GaAl2N3 (Cmc21) by DFT-r2SCAN → E$_{form}$ -1.30 eV atom⁻¹
Ir$_{2}$W (Immm) by DFT-r2SCAN → E$_{form}$ -0.24 eV atom⁻¹
Al$_{7}$AsO$_{48}$Si$_{16}$ (P1) by r²SCAN+rVV10 → E$_{form}$ -2.85 eV atom⁻¹
Ca$_{3}$Cu$_{4}$Sn$_{4}$ (Immm) by DFT-r2SCAN → E$_{form}$ -0.39 eV atom⁻¹
InNdZn (P6$_{3}$/mmc) by DFT-r2SCAN → E$_{form}$ -0.56 eV atom⁻¹
γ-CMo by DFT-r2SCAN → E$_{form}$ -0.16 eV atom⁻¹; vs experimental value: formation enthalpy = -8.4 kJ/mol (simple hexagonal, 298 K)
Ti$_{3}$W (P2$_{1}$/m) by DFT-r2SCAN → E$_{form}$ 0.04 eV atom⁻¹
Ba3Er2O5Br2 (I4/mmm) by DFT-r2SCAN → E$_{form}$ -3.27 eV atom⁻¹
RuSn (P213) by DFT-r2SCAN → E$_{form}$ -0.04 eV atom⁻¹
Bi$_{3}$Sn$_{3}$Zr$_{10}$ (P-62m) by r²SCAN+rVV10 → E$_{form}$ -0.56 eV atom⁻¹
HfAgGa (P-6m2) by DFT-r2SCAN → E$_{form}$ -0.26 eV atom⁻¹
Cu$_{6}$GeZn (P4/mmm) by r²SCAN+rVV10 → E$_{form}$ -0.03 eV atom⁻¹
CaNi10P6 (Pnma) by DFT-r2SCAN → E$_{form}$ -0.65 eV atom⁻¹
M-type O$_{4}$TaY by DFT-HSE06 → E$_{form}$ -3.39 eV atom⁻¹; vs experimental value: formation enthalpy = -2067 kJ/mol (powder, 298 K, oxide melt solution calorimetry)
Ba$_{16}$MnO$_{32}$Zr$_{7}$ (P4/mmm) by r²SCAN0 → E$_{form}$ -3.31 eV atom⁻¹
Co$_{2}$Mn$_{3}$O$_{8}$ (Pmn2$_{1}$) by r²SCAN+U → E$_{form}$ -1.72 eV atom⁻¹
GeS$_{5}$Sc$_{5}$ (C2/m) by DFT-r2SCAN → E$_{form}$ -1.98 eV atom⁻¹
NbO$_{4}$Sc (C2/c) by DFT-HSE06 → E$_{form}$ -3.18 eV atom⁻¹
Mn$_{2}$O$_{6}$SbV (P1) by r²SCAN+U → E$_{form}$ -2.06 eV atom⁻¹
K3BiAs6Se12 (P-3) by DFT-r2SCAN → E$_{form}$ -0.51 eV atom⁻¹
CuHf$_{4}$Pd (Cmmm) by DFT-r2SCAN → E$_{form}$ -0.33 eV atom⁻¹
AgZn2O(BO3) (P1) by r²SCAN+rVV10 → E$_{form}$ -1.63 eV atom⁻¹
Pd$_{2}$SrZn$_{3}$ (Cmcm) by DFT-r2SCAN → E$_{form}$ -0.54 eV atom⁻¹
CdAl2GeN4 (Pmn21) by DFT-r2SCAN → E$_{form}$ -0.84 eV atom⁻¹
α-O$_{8}$V$_{2}$Zn$_{3}$ by DFT-r2SCAN → E$_{form}$ -2.15 eV atom⁻¹
PtSnTb (P-62m) by DFT-r2SCAN → E$_{form}$ -1.20 eV atom⁻¹
Mg2Cd3Se5 (I-4m2) by DFT-HSE06 → E$_{form}$ -1.02 eV atom⁻¹
Ga$_{16}$Mg$_{8}$OSe$_{16}$Te$_{15}$ (P1) by HSEsol → E$_{form}$ -0.78 eV atom⁻¹
alpha-Cd$_{3}$O$_{6}$Te by DFT-r2SCAN → E$_{form}$ -1.30 eV atom⁻¹
Cl$_{6}$Na$_{2}$Th (P4$_{2}$/mnm) by DFT-HSE06 → E$_{form}$ -2.19 eV atom⁻¹
MoSi2-type Zr2Pd (I4/mmm) by DFT-r2SCAN → E$_{form}$ -0.49 eV atom⁻¹
V (Pm-3n), spin polarization neglected by DFT-r2SCAN → E$_{form}$ 0.04 eV atom⁻¹